Simulation summary

When Al3 Cu1 Li2 Pt2 Ti3 (Imm2, no. 44) is calculated with B3LYP, the theoretical band gap with SOC is 1.14 eV and the energy relative to the most stable decomposition products is 50 meV per atom.
We ran r²SCAN on Mo1 Zr5(201̄) (C2/m, no. 12) and found that its work function φ is 3.4 eV.
When Au3 Ni1 O6 (R3̄m, no. 166) is calculated with r2SCAN+U, the total magnetic moment per atom is 0.1 Bohr magnetons per atom.
When Al3 Ba3 Ge2 Si1 (P6̄2m, no. 189) is calculated with r2SCAN+rVV10, the shear modulus μ is 41 GPa and the Young's modulus of elasticity is 96 GPa.
When Al1 Co7 Cu8 O16 (R3̄m, no. 166) is calculated with r2SCAN+U, the V/N is 10 A^3/atom.
When Al1 Cu4 Zn3 (Im3̄m, no. 229) is calculated with r²SCAN, the V/N is 13 A^3/atom.
When B2 N1 Ta2 (P6̄m2, no. 187) is calculated with GGA-PBEsol, the shear modulus μ is 208 GPa and the Young's modulus of elasticity is 516 GPa.
We ran r2SCAN+U on Cu1 O2 Rh1 (P6₃/mmc, no. 194) and found that its V/N is 12 A^3/atom. In the lab, Cu1 O2 Rh1 (R-3m) shows a volume of 11.71 Å³/atom (diffraction).
When Au1 Ga1 Te2 (Ibam, no. 72) is calculated with HSE, the theoretical minimum direct band gap is 0.81 eV.
We ran r2SCAN+rVV10 on delafossite CuTaN₂(011̄2) and found that its specific surface energy is 1.1 J m-2.
We ran r2SCAN+rVV10 on In2 Se3 (P6₃mc, no. 186) and found that its crystal density is 6.07 g/cm³ and its cohesive energy of the solid is 3.34 eV atom⁻¹. In the lab, In2 Se3 (phase not stated) shows a density of 5.67 g/cm³ (300 K) and a cohesive energy of 3.05 eV per atom (heats of formation).
We ran r²SCAN on RhAsSe (P213) (temperature: 300) and found that its κL along c at room temperature (r2SCAN-BTE) is 26.61 W/mK.
When Th2CBr2 (R-3m) is calculated with r2SCAN+rVV10, the ratio of the two largest principal plasma energies (smaller/larger) is 1, the solar-weighted absorptance of a planar surface is 60 %, the visible light transmission (VLT) at 10 nm film thickness is 58 %, the plasmonic figure of merit −ε′/ε″ at 633 nm is 0.00, the optical reflectivity at a wavelength of 633 nm is 33 % and the polarised reflectance contrast ΔR at 633 nm is 4 points.
When Ga4 N6 Zn3 (Pnnm, no. 58) is calculated with r²SCAN, the crystal density is 5.72 g/cm³, the energy relative to the most stable decomposition products is 49 meV per atom and the cohesive energy of the solid is 3.79 eV atom⁻¹.
When orthorhombic SiS₂(110) is calculated with r2SCAN+rVV10, the specific surface energy is 0.1 J m-2.
When Cd2 I1 Sb1 (I4̄2d, no. 122) is calculated with r2SCAN+rVV10, the total magnetic moment per atom is 0.0 Bohr magnetons per atom.
We ran BSE on r2SCAN on InGa3N4 (P-43m) and found that its N K-edge linear dichroism is 0.00 Mb and its BSE core-exciton binding energy of the first N K-edge peak is -2.6 eV.
When Mg1 O4 Si1 Zn1 (Imma, no. 74) is calculated with r²SCAN, the electronic contribution to the dielectric constant from r2SCAN is 3.28.
When Cl4 K1 Mg1 Rb1 (Pnma, no. 62) is calculated with r²SCAN, the shear modulus μ is 4 GPa and the Young's modulus of elasticity is 10 GPa.
When O1 Ra3 Sn1(110) (Pm3̄m, no. 221) is calculated with r2SCAN+rVV10, the specific surface energy is 0.5 J m-2.
When C₆H₈BN₃ (Cc, no. 9) is calculated with r2SCAN+D4, the bulk modulus B is 20 GPa.
We ran Boltzmann equation in PET-MAD, on a structure that the potential relaxed and DFT didn't on Al1 Cu1 Hg2 Te4 (I4̄2m, no. 121) (temperature: 300) and found that its relative weight of the Wigner coherence term in κ_lat at room temperature (BTE with an ML interatomic potential) is 4.40 %, its τ_4ph⁻¹/τ_tot⁻¹ for heat-carrying phonons at room temperature (machine-learned potential, Boltzmann equation) is 23.9 %, its phonon MFP at 50% of cumulative κL at room temperature from the Boltzmann transport equation with an MLIP is 43.4 nm, its κL along a at room temperature (MLIP, BTE) is 1.91 W/mK, its lattice thermal conductivity along the b axis at room temperature from the Boltzmann transport equation with a machine-learning potential is 1.91 W/mK and its MLIP-based BTE lattice thermal conductivity along c at room temperature is 1.25 W/mK.
When Al1 Nb1 O6 Sr2(311) (Fm3̄m, no. 225) is calculated with r²SCAN, the VBM depth below vacuum is 5.2 eV.
We ran r²SCAN on Nb₂CH₂(131) (Fdd2, no. 43) and found that its specific surface energy is 1.6 J m-2.